Compound	Symmetry	System	Theory	Computed Eg [eV]	observed
Ge2N2O	Cmc21	-	DFT (PBE)	2.58	-
Bi2Sb2S3Te2Se	Cm	sheet, 1 layer	HSE06@PBE	1.27	-
ZrTiP2Cl2	Pm	2D sheet, N = 3 layers	DFT-LDA	0.89	-
Sn3H	-	sheet, with Cl for the outermost H	MS2	0.00	-
PbCdSSe(11-20)	R3m	slab thickness = 4.0 Å	DFT (PBEsol)	1.70	-
ordered CdS0.5Se0.5(11-20)	R3m	slab thickness = 6.4 Å	DFT (PBE)	1.59	-
Nb2CS2	-	2D sheet	rev-vdW-DF2	0.00	-
silver indium telluride(11-20)	R-3m	slab thickness = 4.2 Å	r2SCAN meta-GGA	2.05	bulk AgInTe2 (I-42d): band gap = 0.96 eV
Pd4Ni2Sn2Ge	Pm	-	r2SCAN meta-GGA	0.00	-
HgInAlO4	R3m	-	DFT (PBE)	0.17	-
ScAgGe	-	thin (10-10)-oriented layer, ~8 Å thick, indexed on the ordered crystal's axes, outermost Ag replaced by Zn	DFT-LDA	0.00	-
VWSi4(010)	Cmmm	slab thickness = 11.7 Å	DFT-LDA	0.00	-
tellurium	-	thin (10-11)-oriented layer, t ≈ 10 Å, outermost Te atoms replaced with Se	r2SCAN meta-GGA	0.34	-
SnSi2Ge5	P-42m	-	LAK	0.50	-
K8ZnHgP2As2	Pm	-	HSE06@PBE	1.48	-
m-zirconia(001)	-	slab thickness = 5.2 Å	HSE06@PBE	5.90	bulk ZrO2 (P21/c): band gap = 5.5 eV